DFT results

According to DD-RSH-CAM, Gd2S3-type scandia (Pnma, No. 62) has a calculated E_g^dir of 4.989 eV. When Sc2O3 (Ia-3) is measured, the band gap is 6.0 eV (approximate). According to DFT-HSE06, Rb2MgF2I2 (I4/mmm, No. 139) has a calculated E_g^dir of 4.600 eV. According to MN12-SX, ordered Hg0.75Zn0.25Se0.75Te0.25 (Pmm2, No. 25) has a calculated E_g^dir of 0.166 eV. According to HSE06@PBE, ordered WSe0.25Te1.75 (Pm, No. 6) (+2.4% strain along [100], no Poisson relaxation) has a calculated E_g^dir of 1.116 eV. At the MN12-SX level, ordered YAgSe0.75S0.25Te (Pm, No. 6) (under +3.6% shear between [001] and [010]) shows a calculated E_g^dir of 2.323 eV. At the DFT-PBEsol level, Pb2CdSnTe4 (R3m, No. 160) (at p = 1.5 GPa) (remark: doubtful: the gap is so narrow that the bands may be crossed or inverted) shows a calculated E_g^dir of 0.427 eV. According to GW (G0W0 from r²SCAN), La4Ta2O11 (P-1, No. 2) has a calculated E_g^dir of 4.931 eV. According to DFT-r2SCAN, ordered Ba1.5Sr0.5PbO4 (Amm2, No. 38) (fixed Ba3SrSn2O8 cell) has a calculated E_g^dir of 1.806 eV. At the DFT-HSE06 level, ScGe2SbTe5 (P3m1, No. 156) (at p = 2 GPa) shows a calculated E_g^dir of 0.526 eV and an orientationally averaged effective hole mass (harmonic average) of 0.090 m0. According to PBEsol0, silicon dioxide (P6322, No. 182) has a calculated E_g^dir of 8.168 eV. Experiment gives SiO2 (P42/mnm) an optical gap of 8.75 eV (single crystal, 290 K, optical absorption threshold). At the DFT-HSE06 level, bismuth tantalate (P2/c, No. 13) (fixed InTaO4 cell) shows a calculated E_g^dir of 3.553 eV. When unstrained BiTaO4 (P-1) is measured, the band gap is 3.06 eV (powder, UV-vis diffuse reflectance). At the DFT-HSE06 level, PdPtSe2O6 (P-1, No. 2) (-3% strain along [001], no Poisson relaxation) shows a calculated E_g^dir of 2.831 eV. According to DFT-HSE06, CsNaOsO4 (I-4, No. 82) has a calculated E_g^dir of 2.466 eV. According to GAM, YCuHf2N4 (Cmcm) has a calculated E_g^dir of 0.406 eV. At the GW (G0W0 from PBE) level, TiSSe (I212121, No. 24) (+1% [010] uniaxial strain) shows a calculated E_g^dir of 2.651 eV. At the HSE06+D3 level, V2Se5 (Pmmn) shows a calculated E_g^dir of 1.146 eV and a median energy of optical excitations of 3.203 eV.